Compound	Space group	System	Method	Result	experiment
BaCdAsF	P4/nmm	-	MN15-L	electron band mass 0.26 m_0	-
Ba3In2Bi4	C2/m	-	N12	D(E) averaged from about 0.2 eV below to about 0.2 eV above EF 0.193 states/eV per atom	-
La8Au2Ag	C2/m	-	r²SCAN	formation energy from the elements -0.40 eV per atom	-
ordered Cd0.5Zn0.5GeAs2	I-4	+1.6% uniaxial strain along [001]	r²SCAN	theoretical Eg^dir 0.282 eV	-
Zn3Sb2	C2/m	-1.2% biaxial strain in the (010) plane	r²SCAN-L	D(E) averaged from about 0.2 eV below to about 0.2 eV above EF 0.036 states/eV per atom	-
CdTe	P6422	-	r²SCAN	V/N 31.2 Å³/atom	CdTe (F-43m): volume = 34.01 Å³/atom (diffraction)
ordered Mg0.5Cd0.5B2	Pmmm	-	r²SCAN	cell parameter a 3.114 angstrom; b 3.695 angstrom; lattice constant c 5.386 angstrom; calculated density 4.821 g/cm^3; mean NN distance 2.046 angstrom	-
Nb2CoIrPd8	P-4m2	-	r²SCAN	net magnetization 0.18 μ_B/atom	-